DFT results

Compound & Symmetry & Case & observed & Functional & Remark & Result \\
\hline
PdNi & R-3m & In substituting for Pd, 6.25% In & - & GGA-PBEsol & - & density of states within about 0.4 eV of the Fermi energy 1.422 states/eV per atom; spin polarization near the Fermi level -57.76 %; highest spin magnetic moment among all atomic sites 0.785 μB \\
(112̄0) ordered Mg₀.₅Cd₀.₅Se surface & R3m & 10.8 Å film & - & r2SCAN+rVV10 & - & calculated minimum direct band gap 2.306 eV \\
LiH & Fm-3m & Ga substituting for Li, 1 in 27 & - & PW91 & - & calculated largest spacing between adjacent energy levels near the Fermi level 1.454 eV; calculated HOMO-LUMO energy gap ΔEHL 0.990 eV \\
diamond (C) & - & (111) slab, 10.3 Å film, hydrogen-capped & - & r2SCAN+D4 & - & EA 0.4 eV \\
zirconium vanadium nitride ZrV₂N₃ & P3̄m1 & (101̄0) slab, 5.2 Å film & - & vdW-DF2 & - & calculated energy gap 0.0 eV \\
(100) body-centered tetragonal In surface & - & 16.8 Å film & In (I4/mmm): work function = 4.16 eV & r2SCAN+SOC & - & electron work function 4.0 eV \\
barium copper ruthenium arsenide BaCuRuAs₂ & I4̄m2 & Ru_Cu[0], 25-atom cell, from the pure elements & - & GGA-PBE & - & ΔEf -0.9 eV \\
(001) orthorhombic KO₄Cl surface & - & 3.6 Å film & - & PBE+D3(BJ) & - & ionisation energy 7.3 eV \\
CdI2-type MgBr₂ & - & sheet, 1 layer & bulk MgBr2 (P-3m1): band gap = 8.2 eV & GGA-PBE & - & calculated minimum direct band gap 4.855 eV \\
SbScSeTe₂ & R3m & sheet, 1 layer & - & DFT-LDA & - & calculated energy gap 0.9 eV \\
ZrBr3 & P63/mcm & neutral Zr vacancy, 24-atom cell & - & PBE+D3(BJ) & - & mean outward displacement of first-shell atoms from the defect site 0.017 Å; largest atomic shift in the host crystal 0.406 Å \\
tantalum germanide Ta₅Ge₃ & Fmmm & - & - & r²SCAN & - & density of states within about 0.4 eV of the Fermi energy 0.349 states/eV per atom \\
ZrSiO₄ & I4̄m2 & - & ZrSiO4 (I41/amd): volume = 10.93 Å³/atom (diffraction) & GGA-PBE & - & mean atomic volume 12 Å³/atom \\
1T-TiTe₂ & - & - & formation enthalpy = -50.9 kcal/mol & optB86b-vdW & doubtful: it includes the strain energy of another functional's geometry & E_form -0.7 eV atom⁻¹ \\
manganese nickel gold antimonide Mn₂NiAuSb₂ & R3m & (112̄0) slab, 4.3 Å film & - & GGA-PBEsol & doubtful & density of states within about 0.2 eV of the Fermi energy 0.311 states/eV per atom; spin polarization near the Fermi level 61.44 % \\
(100) ordered CdS₀.₅Se₀.₅ surface & Pmn2₁ & 8.4 Å film & - & rVV10 & doubtful: it includes the strain energy of another functional's geometry & surface energy per unit area 0.5 J/m² \\